DFT-LDA run on PtNi3Ge2Si2 [Pm] (remark: doubtful: it includes the strain energy of another functional's geometry) finished: formation energy = -0.52 eV per atom
r2SCAN+rVV10 run on Bi1 Mn1 O2 S1 [P4mm, No. 99] finished: density of states within about 0.2 eV of the Fermi level = 0.114 states/eV per atom, spin polarisation near the Fermi level = 100 %, largest spin moment on one atom = 3.328 μB
GGA-PBEsol run on Bi4 Cd1 Se8 Zn1 [C2, No. 5] finished: hole mass (harmonic mean over directions) = 0.412 m_e
GGA-PBE run on Al1 As1 In3 Sb3 [Pmm2, No. 25] finished: volume = 33.1 Å³ per atom
rSCAN run on 3R-silver chromium dioxide finished: volume = 12.0 Å³ per atom [experiment: volume = 11.90 Å³/atom (diffraction)]
PW91 run on Ag1 Ta1 [Cmmm, No. 65] (remark: doubtful: it includes the strain energy of another functional's geometry) finished: formation energy = 0.34 eV per atom
GGA-PBE run on Hg5MnSe2Te4 [Cm] finished: volume = 33.6 Å³ per atom
DFT-LDA run on C2 Si1 Ta1 [Pm, No. 6], +2% biaxial strain in the (001) plane finished: longest distance from Si to its first shell of neighbours = 2.012 Å, strain normal to the (001) plane = -1.663 %
r2SCAN+SOC run on t-zirconium oxide finished: mean electron effective mass = 0.84 electron masses
PET-OMat-S (machine-learned potential) run on B2 TiFe, +3.6% biaxial strain in the (001) plane finished: volume = 13.6 Å³ per atom [experiment: unstrained TiFe (Pm-3m): volume = 13.18 Å³/atom (diffraction)]
GGA-PBE run on Sc4MnRu6Ge6 [Im-3m] finished: formation energy = -0.56 eV per atom
GGA-PBE run on Cu5 Pd1 [C2/m, No. 12], -0.8% biaxial strain in the (010) plane finished: lattice constant a = 13.27 Å, lattice constant b = 2.704 Å, lattice constant c = 4.441 Å, density = 9.305 g/cm³, mean distance to the nearest neighbour = 2.556 Å, shortest distance from Pd to its first shell of neighbours = 2.600 Å